DFT results

Experiment gives N2 (Pa-3) an optical gap of 8.5 eV (film, 6 K, VUV absorption). We ran DD-RSH-CAM on alpha-nitrogen (#205) (at 1 gigapascals) and found that its calculated band gap is 14.62 eV.
When ordered Mg0.5Hg0.5S (#12) (same cell size and shape as MgHgSe2) is calculated with r²SCAN0, the calculated band gap is 3.44 eV.
In experiments on unstrained AlAs (zincblende, F-43m), the band gap is 2.13 eV (300 K, indirect). We ran DFT-HSE06 on zinc-blende aluminum arsenide (#216) (under biaxial strain of -2% in the (111) plane) and found that its calculated band gap is 2.05 eV.
When Zr7Cr (#65) (same cell size and shape as Ta7Cr) is calculated with DFT-HSE06, the calculated band gap is 0.00 eV.
We ran DFT-HSE06 on Ca2C4N4SeS3 (P1) and found that its calculated band gap is 4.44 eV.
We ran DFT-PBEsol on Ga2Al3As5 (Cm) and found that its calculated band gap is 1.27 eV.
We ran HSEsol+SOC on Ta3Ru (Pm-3n) (on the lattice of Mo3Ru) and found that its calculated band gap is 0.00 eV.
When Al5N2As3 (R3m) (at 3 GPa) is calculated with DFT-HSE06, the calculated band gap is 0.00 eV.